First-principles data

In experiments on undoped ZrSiO4 (body-centred tetragonal, I41/amd), the band gap is 6.5 eV (approximate experimental value). According to HSE06, silicon-site vanadium in tetragonal zirconium silicate in #141 (1 of 8 replaced) (remark: doubtful) has a calculated widest gap in the density of states around E_F of 2.697 eV.
According to DD-PBE0, an Au_{Sc} center (site 1 of 2) in rhombohedral yttrium scandium oxide Y3ScO6 in #148 (1 of 4 replaced) (remark: doubtful) has a calculated widest gap in the density of states around E_F of 3.265 eV.
According to SCAN0, Sb substituting for Se (next to 3 Cd and 1 Zn) in Cd2ZnSeTe2 in P3m1 (1 in 6) has a calculated widest gap in the density of states around E_F of 1.521 eV and a calculated HOMO-LUMO gap of 0.000 eV.
According to HSE06, RbKCuAs in P21/m has a calculated widest gap in the density of states around E_F of 1.736 eV and a calculated HOMO-LUMO gap of 1.736 eV.
As measured, OsP4 (P21/c) has a band gap of 0.4 eV (r, CdP4 type, powder, 300 to 500 K, thermal gap, twice the resistivity activation energy, resistivity vs temperature). At the r²SCAN+rVV10 level, α-osmium tetraphosphide shows a calculated widest gap in the density of states around E_F of 0.802 eV and a calculated HOMO-LUMO gap of 0.802 eV.
According to mBJ, a neutral Al_{Ga} center in orthorhombic scandium gallium aluminum nitride ScGaAl2N4 in #65 (32 atoms/cell) has a calculated widest gap in the density of states around E_F of 3.007 eV and a calculated HOMO-LUMO gap of 3.007 eV.
At the GW (G0W0 from HSE06) level, triclinic ZnCd5Se5Te in #1 shows a calculated widest gap in the density of states around E_F of 1.642 eV and a calculated HOMO-LUMO gap of 1.642 eV.
At the MN15 level, CaAg2C2O6 in R-3 shows a calculated widest gap in the density of states around E_F of 5.343 eV and a calculated HOMO-LUMO gap of 5.343 eV.
According to HSE06+D3(BJ), a neutral O_{i} center in monoclinic PtSn3S4Se4 in #6 (24 atoms/cell) has a calculated widest gap in the density of states around E_F of 1.294 eV and a calculated HOMO-LUMO gap of 1.294 eV.
At the HSE06 level, a Se_{W} center (5-fold site) in triclinic lanthanum tungsten oxide La2W2O9 in #2 (1 of 4 replaced) shows a calculated widest gap in the density of states around E_F of 4.998 eV and a calculated HOMO-LUMO gap of 4.998 eV.
According to GW (G0W0 from r²SCAN), monoclinic InVO4 in C2/m has a calculated widest gap in the density of states around E_F of 5.212 eV and a calculated HOMO-LUMO gap of 5.212 eV.
In the lab, Bi2OS2 (P4/nmm) shows a band gap of 0.99 eV (tetragonal layered, CeOBiS2 type, powder, diffuse reflectance). At the SCAN+rVV10 level, tetragonal Bi2OS2 in #129 shows a calculated widest gap in the density of states around E_F of 0.939 eV and a calculated HOMO-LUMO gap of 0.939 eV.
At the HSE06 level, Hf substituting for Y in Y6MoO12 in R-3 (1 in 12) shows a calculated widest gap in the density of states around E_F of 1.904 eV, a calculated HOMO-LUMO gap of 1.904 eV and a M_tot per cell of 1 Bohr magnetons.
At the DD-r²SCANH level, Br substituting for Cl in Na3InCl6 in R-3 (1 in 18) shows a calculated widest gap in the density of states around E_F of 6.621 eV and a calculated HOMO-LUMO gap of 6.621 eV.
At the r²SCAN level, monoclinic ruthenium osmium telluride RuOsTe4 in #10 shows a calculated widest gap in the density of states around E_F of 0.623 eV and a calculated HOMO-LUMO gap of 0.623 eV.
According to r²SCAN, a Re_{Fe} center in rhombohedral lithium lanthanum iron oxide LiLa2FeO6 in #148 (1 of 4 replaced) (remark: not the ground state) has a calculated widest gap in the density of states around E_F of 1.216 eV and a calculated HOMO-LUMO gap of 0.026 eV.
At the SCAN0 level, a Sb_{Bi} center in monoclinic calcium bismuth oxide CaBi2O4 in #12 (1 of 8 replaced) shows a calculated widest gap in the density of states around E_F of 3.593 eV and a calculated HOMO-LUMO gap of 3.593 eV.
At the SCAN+rVV10 level, a neutral Al vacancy in In2AlN3 in P63mc (48-atom cell) shows a calculated widest gap in the density of states around E_F of 0.401 eV and a calculated HOMO-LUMO gap of 0.401 eV.
At the HSE06 level, orthorhombic radium silver tin selenide RaAg2SnSe4 in #23 shows a calculated widest gap in the density of states around E_F of 1.100 eV and a calculated HOMO-LUMO gap of 1.100 eV.
Experiment gives undoped SiC (15R, R3m) a band gap of 3.0 eV (indirect). At the PBEsol level, a Mg_{Si} center (site 4 of 5) in 15R-silicon carbide in #160 (1 of 35 replaced) (remark: doubtful: the moment doesn't fit the electron count, so bands are partly filled on this k-mesh) shows a calculated widest gap in the density of states around E_F of 1.515 eV and a calculated HOMO-LUMO gap of 0.000 eV.
At the HSE06 level, a N_{O} center (next to 4 Gd) in rhombohedral gadolinium molybdenum oxide Gd6MoO12 in #148 (8.33% N substitution) (remark: doubtful) shows a calculated widest gap in the density of states around E_F of 2.320 eV, a calculated HOMO-LUMO gap of 1.963 eV, a M_tot per cell of 41 Bohr magnetons and a maximum site-projected spin moment of 6.840 Bohr magnetons.
At the PBEsol level, Zr substituting for Y in YSeF in P-6m2 (1 in 8) shows a calculated widest gap in the density of states around E_F of 1.090 eV and a calculated HOMO-LUMO gap of 0.000 eV.
In the lab, undoped GaInO3 (β-Ga2O3 type, C2/m) shows a band gap of 3.3 eV (approximate). According to r²SCAN+D3(BJ), a Hg_{In} center in GaInO3 II (1 of 8 replaced) has a calculated widest gap in the density of states around E_F of 1.300 eV and a calculated HOMO-LUMO gap of 0.000 eV.
According to HSE06, a neutral F interstitial in InGa5AlAs7 in R3m (42-atom cell) has a calculated widest gap in the density of states around E_F of 1.086 eV and a calculated HOMO-LUMO gap of 0.000 eV.